Simulation summary

We ran PET-OMAD-S (machine-learned potential) on SnSi5C2 in Cm and found that its formation energy is 0.3 eV/atom. When Cr substituting for Co in Cu2CoSnS4 in I-42m (1 in 4) is calculated with r²SCAN+rVV10 (remark: doubtful: it includes the strain energy of another functional's geometry), the substitution energy is 0.0 eV. We ran r2SCAN on Cu_Be in BeCd3S2Se2 in Cmm2 (substitution level 1/4) and found that its lattice parameter a is 8.099 Å, its lattice parameter b is 8.217 Å, its c is 5.771 Å, its mean dopant–neighbour distance over the 4 closest atoms is 2.363 Å and its relative change in volume per atom is 1.085 %. When Ag2Si2Sr (1 0 0) in I4/mmm (t_film = 8.6 Å) is calculated with LDA (remark: doubtful), the N(E) within ~0.2 eV of EF is 0.395 states/eV per atom. When 4H-Ge (0001) (hydrogen-terminated film, 13.1 Å thick) is calculated with PBEsol, the nucleus-to-nucleus film thickness excluding hydrogen atoms is 10.58 Å and the shortest distance between non-H atoms is 2.446 Å. When Al3InN4 in Pm-3m is calculated with PBE (remark: doubtful: it includes the strain energy of another functional's geometry), the mixing enthalpy with respect to Fm-3m AlN and Fm-3m InN is 275.4 meV atom⁻¹. We ran EAM (force field) on CoFe2Ni in Pmmm (remark: without LO-TO splitting) and found that its maximum zone-center phonon frequency (no LO-TO splitting) is 297 cm⁻¹. We ran PBE on Ni2PdAu in Pmm2 (remark: doubtful: the average over energy may be far from the value at the Fermi level itself, and can even change the other way) and found that its N(E) within ~0.4 eV of EF is 1.442 states/eV per atom and its spin polarization near EF is -65.14 %. When C3Ta2V (0 1 0) in Immm (t_film = 6.5 Å) is calculated with PBE, the N(E) within ~0.2 eV of EF is 0.461 states/eV per atom. When As2In3N (1 0 0) in Imm2 (t_film = 4.0 Å) is calculated with HSE03, the calculated minimum direct energy gap is 2.267 eV. We ran PBEsol on Zn2PI in P3m1 and found that its lattice parameter a is 4.028 Å, its c is 7.153 Å, its mass per unit volume is 4.768 g/cm^3, its mean nearest-neighbor separation is 2.397 Å and its minimum interatomic distance is 2.249 Å. When Cu_i× in FeIP in Pmn2_1 (24 atoms/cell) is calculated with LDA (remark: doubtful), the total spin moment ms of the cell is 0.008 Bohr magnetons and the largest atomic spin magnetic moment is 0.002 Bohr magnetons. When Mo_Hf (next to 3 C and 3 N) in CHf2N2Zr in P3m1 (substitution level 1/8) is calculated with PBE, the N(E) within ~0.4 eV of EF is 0.292 states/eV per atom. When CrTiN2 in P4/mmm is calculated with LDA, the calculated band gap Eg is 0.0 eV. When a two-dimensional (2D) nanosheet of MoO3-II (1L) is calculated with vdW-DF-cx, the calculated band gap Eg is 1.5 eV. Experiment gives bulk MoO3 (orthorhombic alpha-MoO3, Pnma) a band gap of 3.2 eV. We ran r²SCAN+D3(BJ)+SOC on GaInSe2 in P-3m1 and found that its hole effective mass mh* harmonically averaged over directions is 0.215 m_0. We ran PW91 on PdPtTe2 (11-20) in R3m (t_film = 4.0 Å) and found that its calculated minimum direct energy gap is 0.355 eV. When InN3ScY in C2/m is calculated with PBEsol, the atomic volume is 13 Å³/atom. We ran PBE on ScGaO3 in R-3 and found that its calculated minimum direct energy gap is 4.285 eV. We ran PBEsol on a sheet of NbWTe2Se2 and found that its ΔE_mix vs. isostructural 2D NbWSe4 and 2D NbWTe4 is 2.012 meV atom⁻¹. When AlAs3Ga2 (0 1 0) in Imm2 (t_film = 18.3 Å) is calculated with LDA, the IP is 5.3 eV. When MgSSeZn (11-20) in P3m1 (t_film = 6.0 Å) is calculated with PBE0@PBE, the calculated minimum direct energy gap is 4.394 eV. When HgSeTeZn (11-20) in R3m (t_film = 8.6 Å) is calculated with r2SCAN, the mean nearest-neighbor separation is 2.513 Å, the slab thickness between the outermost nuclei is 7.045 Å and the minimum interatomic distance is 2.388 Å. We ran PBE on HfN3NbZr (11-20) in P3m1 (t_film = 6.4 Å) and found that its mean nearest-neighbor separation is 2.129 Å, its slab thickness between the outermost nuclei is 4.793 Å and its minimum interatomic distance is 2.080 Å.